First-principles data

Within PBEsol, monoclinic Cs$_{4}$KF$_{5}$ (space group No. 12) is found to have an atomic volume of 23.9 Å3/atom.
Within r2SCAN+rVV10, rhombohedral GaPbTe (space group No. 166) (-1% biaxial strain in the (0001) plane) is found to have an atomic volume of 31.5 Å3/atom.
Pt4SiSn3 (space group Pm) was studied in r2SCAN, where its atomic volume equals 18.6 Å3/atom.
Within RPBE, tetragonal HfWS$_{8}$ (space group No. 89) is found to have an atomic volume of 19.8 Å3/atom.
Within PBEsol, tetragonal SrPbZr$_{2}$O$_{6}$ (space group No. 121) (+1.5% biaxial strain in the (001) plane) is found to have an atomic volume of 14.1 Å3/atom.
Fe2P-type Pd$_{2}$Ge (+1.5% biaxial strain in the (10-10) plane) was studied in PBEsol, where its atomic volume equals 14.9 Å3/atom.
Within PBEsol, TiGeSi (space group Fdd2) (-1.6% biaxial strain in the (001) plane) is found to have an atomic volume of 14.3 Å3/atom.
Cd₃SSeTe (space group P3m1) (-3% biaxial strain in the (11-20) plane) was studied in PBEsol, where its atomic volume equals 28.1 Å3/atom.
α-Al2O3 (space group R-3c) (at 15 GPa) was studied in LDA, where its atomic volume equals 7.9 Å3/atom. Experimentally, Al2O3 (R-3c) at ambient pressure has a volume of 8.48 Å³/atom (diffraction).
Within PET-MAD-S 1.6 (machine-learned potential), Al3AsSb2 (space group I-4m2) is found to have an atomic volume of 27.2 Å3/atom.
rhombohedral Sc$_{3}$GaO$_{6}$ (space group No. 148) was studied in LDA, where its atomic volume equals 10.8 Å3/atom.
InBNSb (space group R3m) (+1.5% uniaxial strain along [11-20]) was studied in SevenNet-l3i5 (machine-learned potential), where its atomic volume equals 18.5 Å3/atom.
trigonal MgGeN$_{2}$ (space group No. 156) (-1.5% uniaxial strain along [0001]) was studied in PBEsol, where its atomic volume equals 11.9 Å3/atom.
orthorhombic BN (space group No. 42) (at 3 GPa) was studied in GFN1-xTB (tight binding), where its atomic volume equals 8.2 Å3/atom. Experimentally, BN (F-43m) at ambient pressure has a volume of 5.91 Å³/atom (diffraction).
HgZnTe2 (space group P3m1) (+1.5% biaxial strain in the (0001) plane) was studied in PBE, where its atomic volume equals 33.8 Å3/atom.
tetragonal ZrTi$_{2}$N$_{2}$O (space group No. 107) (+1% biaxial strain in the (100) plane) was studied in r2SCAN, where its atomic volume equals 10.7 Å3/atom.
Within PET-OMat-S (machine-learned potential), IrAl5 (space group R-3c) (+0.8% biaxial strain in the (0001) plane) is found to have an atomic volume of 15.3 Å3/atom.
Cd3ZnSe4 (space group Pm) (at 8 GPa) was studied in PBEsol, where its atomic volume equals 23.8 Å3/atom.
hexagonal ZnS was studied in PBE+D3, where its atomic volume equals 19.5 Å3/atom. Experimentally, ZnS (P63mc) has a volume of 19.81 Å³/atom (diffraction).
Within r2SCAN, beta-Sn-type InSb is found to have an atomic volume of 27.6 Å3/atom. As measured, InSb (F-43m) has a volume of 33.85 Å³/atom (diffraction).
Within PBE+U, Mn9Ni3O16 (space group C2) is found to have an atomic volume of 11.4 Å3/atom.
Within PET-MAD-S 1.6 (machine-learned potential), monoclinic TaNbCN (space group No. 8) (+2.4% uniaxial strain along [100]) is found to have an atomic volume of 11.3 Å3/atom.
Within PET-OMAD-S (machine-learned potential), Cs2RbGaF6 (space group Fm-3m) is found to have an atomic volume of 19.0 Å3/atom.
hexagonal SnGe (space group No. 186) was studied in r2SCAN, where its atomic volume equals 28.8 Å3/atom.
Within PET-OMat-S (machine-learned potential), tetragonal PbHgSSe (space group No. 123) is found to have an atomic volume of 25.9 Å3/atom.
orthorhombic WMo (space group No. 67) (at 3 GPa) was studied in EAM (force field), where its atomic volume equals 15.6 Å3/atom.
orthorhombic In$_{3}$Al$_{2}$As$_{2}$Sb$_{3}$ (space group No. 44) (-3% uniaxial strain along [001]) was studied in PBE, where its atomic volume equals 30.8 Å3/atom.
tetragonal LiKCs₂Cl₄ (space group P4mm) was studied in PBEsol, where its atomic volume equals 34.4 Å3/atom.
WTi3Si4 (space group Pmm2) (at 2 GPa) was studied in r2SCAN, where its atomic volume equals 14.6 Å3/atom.
Within PET-OMat-S (machine-learned potential), monoclinic HfGe$_{2}$TiO$_{8}$ (space group No. 12) (-2% biaxial strain in the (010) plane) is found to have an atomic volume of 10.5 Å3/atom.
Within PBE, Pb$_{2}$Nb$_{2}$O$_{7}$ pyrochlore (-0.8% biaxial strain in the (001) plane) is found to have an atomic volume of 14.2 Å3/atom.
rhombohedral CaCo$_{2}$ZrO$_{6}$ (space group No. 155) (at 4.5 GPa) was studied in PBEsol, where its atomic volume equals 9.4 Å3/atom.